Simulation summary

r²SCAN gives InAlAsP [P2221] an average volume per atom of 24.2 A^3/atom. HSE gives ScAcTeO₆ [P312] (uniaxial strain ε = +1% along [0001]) an average volume per atom of 14.7 A^3/atom. SevenNet-0 (machine-learned potential) gives LaNbO4 [Cmc21] an average volume per atom of 14.2 A^3/atom. In experiments on LaNbO4 (C2/c), the volume is 13.95 Å³/atom (diffraction). HSE predicts that tungsten diarsenide (WAs₂) [C2/m] has an average volume per atom of 16.7 A^3/atom. PET-OMat-S (machine-learned potential) gives MgAgCsTe₂ [I4̄m2] (uniaxial strain ε = +1.5% along [100]) an average volume per atom of 35.0 A^3/atom. r²SCAN gives Ca₂NI [P6₃/mmc] (at p = 1 GPa) an average volume per atom of 22.3 A^3/atom. PET-OMAD-S (machine-learned potential) predicts that Ca4SSe3 [P4/mmm] has an average volume per atom of 24.5 A^3/atom. AM05 predicts that V4GaGe [P4/mmm] (-2% biaxial strain in the (001) plane) has an average volume per atom of 13.0 A^3/atom. LDA gives Sr4Au4BiSb3 [P-43m] an average volume per atom of 27.6 A^3/atom. r²SCAN+SOC predicts that Al4NP2Sb [P-4m2] (-1.6% biaxial strain in the (110) plane) has an average volume per atom of 18.7 A^3/atom. rVV10 predicts that ScSeF [C2/m] ((001) plane strained biaxially by +2.25%) has an average volume per atom of 18.9 A^3/atom. GGA-PBEsol predicts that Ni₃CoSi₈ [Cmmm] has an average volume per atom of 12.8 A^3/atom. HSE gives IrZrP [P6̄2m] an average volume per atom of 15.3 A^3/atom. r²SCAN+SOC gives lead diselenide (PbSe₂) [P4₂/mnm] an average volume per atom of 31.0 A^3/atom. LDA predicts that AlYTe₃ [P2₁/m] has an average volume per atom of 33.3 A^3/atom. EAM (force field) predicts that Na [Im-3m] has an average volume per atom of 39.5 A^3/atom. In the lab, it shows a volume of 39.49 Å³/atom (293 K, diffraction).